Computed values

- Sc3AlN4 (Cmmm), +1% uniaxial strain along [001]: DFT-LDA d_max from Sc to its first coordination shell 2.234 Å, mean lateral strain ε_lat -0.207 %
- Mn6PtNiN2 (P4/mmm): DFT-LDA cell parameter a 3.663 Å, cell parameter along the c axis 7.316 Å, calculated density 10.34 g/cm^3, avg. NN distance r_NN 1.976 Å, shortest N–neighbor distance in the first coordination shell 1.814 Å, d_max from N to its first coordination shell 1.844 Å
- Li2TaNbO6 (R3, No. 146): PET-OMat-S+D3(BJ) (machine-learned potential) cell volume per atom 11.1 Å^3/atom
- ordered Sr0.75Ca0.25Se (Cmmm, No. 65), (001)-plane biaxial strain: -0.8%: DFT (PBE) theoretical E_g 2.17 eV
- PbGe (F-43m, No. 216): DFT-LDA density of states N(E) averaged over approximately E_F ± 0.2 eV 0.163 states/eV per atom, average Fermi velocity 8.239 10⁵ m/s
- CaRh2O4 (Fd-3m, No. 227): DFT (PBE) directional harmonic mean hole mass ⟨1/m_h*⟩⁻¹ 2.299 mₑ
- TiMo2NbO8 (Cmm2): LAK (remark: doubtful: it includes the strain energy of another functional's geometry) formation energy from the elements -2.61 eV/atom
- Ti2W5 (Fmmm, No. 69): PET-MAD-S 1.6 (machine-learned potential) (remark: without LO-TO splitting) ω_max(Γ) 221 cm^-1
- Li5Sn7 (I4mm): DFT (PBE) formation energy from the elements -0.18 eV/atom
- ordered Ga0.6Al0.4Sb (R3m, No. 160), under 6 GPa pressure: DFT (PBE) directional harmonic mean hole mass ⟨1/m_h*⟩⁻¹ 0.108 mₑ
- MgCdAl4O8 (F-43m, No. 216): DFT (PBEsol) directional harmonic mean hole mass ⟨1/m_h*⟩⁻¹ 1.066 mₑ
- Al3PN2 (Cmc2_1, No. 36): DFT (PBE) (remark: doubtful) directional harmonic mean hole mass ⟨1/m_h*⟩⁻¹ 1.668 mₑ
- CdZnSSe (Pmm2, No. 25): r2SCAN meta-GGA theoretical minimum direct band gap 1.542 eV [measured: Cd0.5Zn0.5S0.5Se0.5 (wurtzite, P63mc): band gap 2.45 eV (film, 300 K, optical transmission)]
- NaLaHf2O6 (I-42m, No. 121): r2SCAN meta-GGA calculated density 7.753 g/cm^3, avg. NN distance r_NN 2.159 Å, cell parameter a 5.654 Å, cell parameter along the c axis 8.240 Å, average distance from the Hf site to its 6 nearest neighbors 2.064 Å
- TiCrN2 (R-3m), at 1.5 GPa: DFT (PBEsol) relative volume change -0.505 %
- Ge2N2O (Cmc21), -1% uniaxial strain along [001]: DFT (PBEsol) directional harmonic mean hole mass ⟨1/m_h*⟩⁻¹ 1.666 mₑ, ΔE vs. the undeformed cell 1.114 meV/atom, uniaxial stress σ (positive in tension) -2.159 GPa
- TaTiGe2Si2 (F222, No. 22): MACE-MPA-0 (machine-learned potential) cell volume per atom 15.2 Å^3/atom
- β-LiAl (Fd-3m), +2% biaxial strain in the (111) plane: r2SCAN meta-GGA lowest optical phonon frequency at Γ (imaginary shown as negative) 250.8 cm^-1
- 2H-molybdenum(IV) telluride, (0001)-plane biaxial strain: -2%: rev-vdW-DF2 ΔE vs. the undeformed cell 10.22 meV/atom, average of the two in-plane principal stresses (tension taken as positive) -3.250 GPa
- ordered Nb0.5Ta0.5Al3 (C2/m, No. 12): PET-OMAD-S (machine-learned potential) K_0 119 GPa
- In5GaN6 (Cm, No. 8): DFT (PBE) cell parameter a 12.96 Å, unit-cell parameter b 3.517 Å, cell parameter along the c axis 8.351 Å, calculated density 6.571 g/cm^3, avg. NN distance r_NN 2.109 Å, β angle of the conventional unit cell 104.9 °
- Ag2CeYSe4 (C2/m): DFT (PBEsol) net magnetic moment μ 0.12 Bohr magnetons per atom
- SrCaAsI (Pmm2, No. 25), (001)-plane biaxial strain: -0.5%: DFT (PBEsol) directional harmonic mean hole mass ⟨1/m_h*⟩⁻¹ 0.858 mₑ, ΔE vs. the undeformed cell 0.115 meV/atom, average of the two in-plane principal stresses (tension taken as positive) -0.074 GPa
- GeSi2 (P3m1, No. 156): r2SCAN meta-GGA cell volume per atom 20.9 Å^3/atom
- In6As2PSb3 (P31m): PBE+D3 (remark: doubtful: it includes the strain energy of another functional's geometry) formation energy from the elements -0.14 eV/atom
- Ge2PBr, freestanding sheet: DFT (PBE) directional harmonic mean hole mass ⟨1/m_h*⟩⁻¹ 0.389 mₑ
- Mg2GeSiN4 (Pc, No. 7), under 5 GPa pressure: r2SCAN meta-GGA (remark: without LO-TO splitting) ω_max(Γ) 919 cm^-1
- CoNiSi4 (P4/mmm, No. 123), (001)-plane biaxial strain: -3.6%: MS2 density of states N(E) averaged over approximately E_F ± 0.2 eV 0.164 states/eV per atom
- Pd2TeSe3 (P21), +0.5% uniaxial strain along [001]: DFT (PBEsol) cell volume per atom 20.4 Å^3/atom
- CaZn3O4 (Amm2): DFT (PBE) cell volume per atom 13.7 Å^3/atom
- MoSiAs (P4/nmm): DFT (PBEsol) formation energy from the elements -0.33 eV/atom
- MgAg2SiS4 (I-4, No. 82), (001)-plane biaxial strain: +3%: DFT (PBEsol) cell volume per atom 21.3 Å^3/atom